body-centered tetragonal In (under uniaxial strain of +1% in the [001] direction) was studied in BLYP, where its near-Fermi-level density of states (DOS, window half-width ≈ 0.2 eV) equals 0.557 states/eV per atom, its mean magnitude of the group velocity on the Fermi surface equals 11.71 10⁵ m/s, its intraband plasma frequency ωp (isotropic average) equals 8.521 eV, its basal-plane Drude plasma energy ħω_p equals 8.590 eV, its intraband plasma frequency ωp (E ∥ c) equals 8.382 eV and its ρ0λ averaged over transport directions equals 8.934 10⁻¹⁶ Ω m². Experiment gives unstrained In (I4/mmm) a plasma energy of 10.9 eV (unrestricted Drude plus two-Lorentz fit).

Within GGA-PBEsol, LaGaSe2 in P21 (+1% biaxial strain in the (001) plane) is found to have an energy relative to the unstrained structure of 1.818 meV/atom and a direction-averaged in-plane stress σip (positive for tension) of 1.205 GPa.

tetragonal NbCu2Al3 in P4/mmm was studied in PET-OMAD-S (machine-learned potential) (remark: without LO-TO splitting), where its highest optical phonon frequency at Γ equals 303 cm⁻¹.

Within vdW-DF3-opt2, cubic Cs2NaIrCl6 in Fm-3m (under uniaxial strain of +0.8% in the [110] direction) is found to have a theoretical band gap Eg of 1.40 eV.

BaMgBiH in P3m1 was studied in LDA, where its directionally averaged hole effective mass (harmonic mean) equals 0.337 m_0.

hexagonal Cs2Ag2SeTe in P-6m2 (keeping the Rb2Ag2SeTe lattice) was studied in HISS, where its theoretical band gap Eg equals 1.46 eV.

Within GGA-PBEsol, tetragonal Tl2AsF5 in I4mm is found to have a conduction-band effective mass of 0.62 m_0.

tetragonal CdHg2ZnTe4 in P-4m2 (biaxial ε∥ = -2%, (110) plane) was studied in evGW0@r2SCAN, where its theoretical minimum direct band gap equals 0.751 eV.

Within HSE06, cubic Al2WMo in Fm-3m is found to have a theoretical band gap Eg of 0.00 eV.

Within r²SCAN, La2Cu2GeSn in P-6m2 is found to have a ΔHf of -0.69 eV/atom.

chalcopyrite AgGaSe2 in I-42d (P = 1.5 GPa) was studied in B3PW91, where its average volume per atom equals 24.6 A^3/atom. Measurements on AgGaSe2 (I-42d) at ambient pressure find a volume of 24.42 Å³/atom (diffraction).

trigonal TeBiBr in P3m1 was studied in PBE0, where its theoretical band gap Eg equals 2.44 eV. When it is measured, the band gap is 0.6 eV (CdI2 type, approximate value).

orthorhombic Ba2Au3Si in Pmm2 was studied in r²SCAN, where its average volume per atom equals 27.9 A^3/atom.

rhombohedral Y2SnSe in R-3m was studied in GGA-PBEsol, where its bulk modulus equals 66 GPa.

Within GGA-PBEsol, rhombohedral YScIn2N4 in R3m (under uniaxial strain of -3% in the [0001] direction) is found to have a mean strain normal to the load axis of 0.699 %.

orthorhombic Pb3Ge5 in Pmm2 (keeping the Sn3Ge5 lattice) was studied in GGA-PBEsol, where its near-Fermi-level density of states (DOS, window half-width ≈ 0.2 eV) equals 0.152 states/eV per atom.